crystal; space group; case; experiment; functional; remark; result
BaSiTeO6; P312; -; -; r²SCAN+rVV10; -; "shear modulus 57 GPa; Young's modulus 149 GPa"
alpha-cristobalite SiO2; P41212; -; -; r2SCAN; -; net moment 0.00 μB per atom
L12 VPt3; -; -; -; r2SCAN; -; "density 17.83 g/cm³; energy above competing phases -22 meV/atom; cohesive energy 5.95 eV/atom; states at Fermi level 0.95 per eV per atom"
Zn3Ni2Mn4O12; #15; -; -; r²SCAN+U; -; "density 5.54 g/cm³; energy above competing phases 12 meV/atom"
Sr2ZnN2; #139; -; -; r²SCAN+rVV10; -; net moment 0.00 μB per atom
YMnO3; #185; -; density = 5.14 g/cm³ (hexagonal, single crystal); r2SCAN; -; "density 5.16 g/cm³; energy above competing phases -28 meV/atom; cohesive energy 6.21 eV/atom"
beta-BiF3; -; -; BiF3 (Fm-3m): volume = 12.10 Å³/atom (295 K, diffraction); r2SCAN; -; volume 13.9 Å³ per atom
Hf3GeO8; #121; -; -; r²SCAN+rVV10; -; net moment 0.00 μB per atom
Ti3V; #225; -; -; r2SCAN; -; "density 4.79 g/cm³; energy above competing phases -6 meV/atom; cohesive energy 4.69 eV/atom; states at Fermi level 0.90 per eV per atom"
SrCa2(CO3)3; #159; -; -; r2SCAN; -; volume 13.0 Å³ per atom
argutite (GeO2); -; gap: G0W0, wavelength: 589, thickness: 500; -; r²SCAN with independent particles and G0W0's gap, where absorption reaches 1 per μm; 0.83 eV above the gap; photon energy at which absorption reaches 1 per μm 5.32 eV
Y12MgCo5; #71; -; -; r2SCAN; -; net moment 0.00 μB per atom
Li2InO2F; #59; spin-paired calculation; -; r2SCAN; -; energy of formation -2.33 eV per atom
Ti3SnO8; #3; (10-1) slab; -; r²SCAN+U+rVV10; -; surface energy 1.92 J/m²
MgHgTe2; #160; -; -; r²SCAN+rVV10; -; bulk modulus 41 GPa
Sc3In5; #65; -; -; the RPA on formation and cohesion (on r²SCAN's orbitals); from fcc In; formation energy by the RPA -0.402 eV per atom